compound	symmetry	system	functional	remark	result	lab value
Na2CuF4	P21/c	-	SCAN	doubtful	hole mass (harmonic mean over directions) 9.095 m_e	-
SrSnNbTiO6	F-43m, #216	-	PBE	-	energy of formation -2.53 eV per atom	-
CdMnGeO4	Imma, #74	+2.4% (001) biaxial strain, out-of-plane dimension fixed	PBEsol	-	largest spin moment on one atom 3.892 μB; energy relative to the unstrained cell 11.14 meV/atom; mean in-plane stress, positive in tension 6.289 GPa	-
Pd3P2S8	P-3m1	-	PBE+D3(BJ)	without LO-TO splitting	top optical phonon 701 cm⁻¹	highest zone-centre phonon = 720 cm⁻¹ (Raman)
Ga8P5As3	Pm, #6	-	r2SCAN	doubtful: it includes the strain energy of another functional's geometry	energy of formation -0.47 eV per atom	-
NaLaVO4	I4mm, #107	FM spin arrangement	rSCAN	-	net moment 0.14 μB per atom	-
Mg3ZnCd2S3Se3	Cm, #8	uniaxially strained by +1.5% along [010]	r2SCAN	-	lattice constant a 7.078 Å; lattice constant b 12.55 Å; lattice constant c 7.057 Å; density 3.895 g/cm³; mean distance to the nearest neighbour 2.461 Å; shortest distance from S to its first shell of neighbours 2.373 Å	-
InGa2Al3N6	Cm	+2.25% shear strain between [010] and [100]	PBE	-	mean distance to the nearest neighbour 1.937 Å; shortest distance from In to its first shell of neighbours 2.101 Å; longest distance from In to its first shell of neighbours 2.151 Å	-
SrPbTi2O6	Pmm2, #25	uniaxially strained by +2.4% along [010]	PBE	-	volume 13.6 Å³ per atom	-
LiGa3	Pm-3m, #221	same cell size and shape as LuGa3	WC	-	density of states within about 0.2 eV of the Fermi level 0.409 states/eV per atom	-
SiGe	R-3m, #166	+1.5% (0001) biaxial strain, out-of-plane dimension fixed	LAK	-	hole mass (harmonic mean over directions) 0.143 m_e	-
GeO2	P213, #198	-	PBEsol	-	volume 16.2 Å³ per atom	GeO2 (P42/mnm): volume = 9.21 Å³/atom (diffraction)
SrAl2ZrO6	I-42m, #121	-	rigid-ion Morse (force field)	without LO-TO splitting	top optical phonon 886 cm⁻¹	-
InAlPSb	R3m, #160	(0001) biaxial strain, ε = -1%	r²SCAN+D3(BJ)	-	volume 26.7 Å³ per atom	-
GaAlN2	Pmn21, #31	-	PBE	-	lattice constant a 3.172 Å; lattice constant b 5.495 Å; lattice constant c 5.136 Å; density 4.627 g/cm³; mean distance to the nearest neighbour 1.915 Å; shortest distance from Ga to its first shell of neighbours 1.955 Å	-
Ni4GeSi3	R3, #146	-	PBE	-	volume 12.0 Å³ per atom	-
anatase-type ZrO2	-	uniaxial strain ∥ [001]: -2.25%, transverse dimensions constant	PBEsol	-	static permittivity 15.2	unstrained ZrO2 (phase not stated): static permittivity = 25 (approximate value)
CuInBr4	P3m1, #156	-	optB88-vdW	-	net moment 0.00 μB per atom	-
NiPS3	C2/m, #12	-	LDA	-	largest spin moment on one atom 0.890 μB	ordered moment = 1.05 μB (monoclinic layered honeycomb, for Ni, quoted from earlier experiment)
Chevrel-phase BaMo6S8	-	(0001) biaxial strain, ε = +1.6%	PBEsol	-	lattice constant a 9.302 Å; lattice constant c 11.67 Å; density 5.522 g/cm³; mean distance to the nearest neighbour 2.436 Å; shortest distance from S to its first shell of neighbours 2.368 Å; longest distance from S to its first shell of neighbours 2.593 Å	unstrained BaMo6S8 (rhombohedral, R-3): a = 9.31, c = 11.7 Å (hexagonal axes)
TiNbRu2	P4/mmm, #123	-	PET-OMat-S (machine-learned potential)	-	volume 15.3 Å³ per atom	-
SnGe	I212121, #24	(001) biaxial strain, ε = -2.4%	PET-OMat-S (machine-learned potential)	-	volume 29.2 Å³ per atom	-
Pb4Cd2Se4TeS	Amm2, #38	-	PBEsol	-	volume 27.1 Å³ per atom	-
In2Al2NSb3	Pmm2, #25	-	vdW-DF-C09	doubtful: it includes the strain energy of another functional's geometry	energy of formation -0.04 eV per atom	-
BaPbSn2O6	P4/mmm, #123	uniaxially strained by +1.6% along [110]	HSE06@PBE	-	calculated band gap 2.74 eV	-
Au3Ga3Bi2	Pmm2, #25	-	PET-OMAD-S (machine-learned potential)	-	bulk modulus 69 GPa	-
Ba2PbZr3O9	P4/mmm, #123	-	SevenNet-0 (machine-learned potential)	-	volume 15.2 Å³ per atom	-
Cs2RbBiH6	Fm-3m, #225	-	PET-MAD-S 1.6 (machine-learned potential)	-	energy of formation 0.02 eV per atom	-
GeSi3O8	C2, #5	-2.4% (100) biaxial strain, out-of-plane dimension fixed	HSE06@PBE	-	calculated band gap 6.76 eV	-
LaCuTa2O7	I-4m2, #119	-	PBEsol	-	volume 13.0 Å³ per atom	-
Zn2NCl	P3m1, #156	-	SevenNet-0+D3(BJ) (machine-learned potential)	-	lowest optical phonon at the zone centre (negative if imaginary) 58.35 cm⁻¹	-
PbSe	Cmcm, #63	-	SCAN	doubtful: it includes the strain energy of another functional's geometry	energy of formation -0.53 eV per atom	PbSe (clausthalite, Fm-3m): formation enthalpy = -24.6 kcal/mol